Computed values

| crystal | symmetry | system | theory | remark | calculated band gap [eV] | lab value |
|---|---|---|---|---|---|---|
| Mg4GeSn | R-3m | - | PBEsol | - | 0.00 | - |
| LiMoOsAl | F-43m | +2.4% biaxial strain in the (001) plane | HSE06 | - | 0.00 | - |
| BeMgGe2As4 | I-42m | - | HSE06 | - | 0.43 | - |
| Sn2Pb2CGe3 | Pmm2 | - | HSE06 | - | 0.00 | - |
| AgCuAlIn3 | I212121 | - | HSE06 | - | 0.00 | - |
| VGe2 | I4/mmm | +5.4% shear strain between [001] and [110] | HSE06 | - | 0.00 | - |
| NbIrCuAl | F-43m | - | HSE06 | - | 0.51 | - |
| KIrS2 | R3m | +3% uniaxial strain along [0001], other dimensions held | LDA | - | 0.99 | - |
| D019 Ni3Sn | - | - | BEEF-vdW | - | 0.00 | band gap 0 eV (a metal, no gap) |
| CoGaF6 | R-3 | - | PBEsol+DMFT | - | 4.84 | - |
| Li2H4O2BrI | Pmm2 | - | DD-PBE0 | - | 6.28 | - |
| MgZn3STe3 | Amm2 | - | optPBE-vdW | - | 0.43 | - |
| AgTaO3 | R-3c | - | HSE06 | - | 3.39 | - |
| ScAlPAs | Cm | - | evGW@r²SCAN | - | 2.41 | - |
| double perovskite MgLa2GeO6 | - | at 5 GPa | PBE0 | - | 6.83 | - |
| 2H-ScCuO2 | P6_3/mmc | +2% uniaxial strain along [0001], other dimensions held | TASK | - | 2.98 | unstrained ScCuO2 (phase not stated): optical gap 3.3 eV |
| HfPt6Ga | P4/mmm | - | HSE06 | - | 0.00 | - |
| RuGa2 | Fddd | - | PBEsol | doubtful: the gap is so narrow that the bands may be crossed or inverted | 0.14 | optical gap 0.85 eV (298 K) |
| Nb3Ni2 | I4/mmm | - | optB88-vdW | - | 0.00 | - |
| NbVMo2 | F-43m | - | HSE06 | - | 0.00 | - |
| MgCd3SeTe3 | Pmm2 | -1% uniaxial strain along [010] | HSE06 | - | 1.69 | - |
| GeO2 | Ima2 | +1% uniaxial strain along [100] | PBEsol | - | 3.58 | unstrained GeO2 (rutile, P42/mnm): band gap 4.68 eV |
| CsKAl2Pb2 | P4mm | on the lattice of CsKIn2Pb2 | PBEsol | - | 0.00 | - |
| AlN | F-43m | - | PBEsol+D3 | - | 3.17 | band gap 5.4 eV (zincblende, 298 K) |
| La4PdPtSi6 | C2 | - | HSE06 | - | 0.00 | - |
| In2Al2PAs3 | P-4m2 | - | HSE06 | - | 1.66 | - |
| Au3CuAg2 | C2/m | -1.5% uniaxial strain along [010] | PBEsol | - | 0.00 | - |
| KAuC2 | P4_2/mmc | - | r²SCAN | - | 2.23 | - |
| CsAgMgTe2 | I-4m2 | +3% uniaxial strain along [100], other dimensions held | B3LYP | - | 2.77 | - |
| RbAuS | Cmcm | on the lattice of CsAuS | PBEsol | - | 1.81 | - |
| ZrPtGe | F-43m | -3% biaxial strain in the (001) plane | r²SCAN | - | 1.26 | - |
| InHI | Immm | - | r²SCAN | doubtful: it relaxed to a cell whose proportions differ from the given one's by over 8% | 2.24 | - |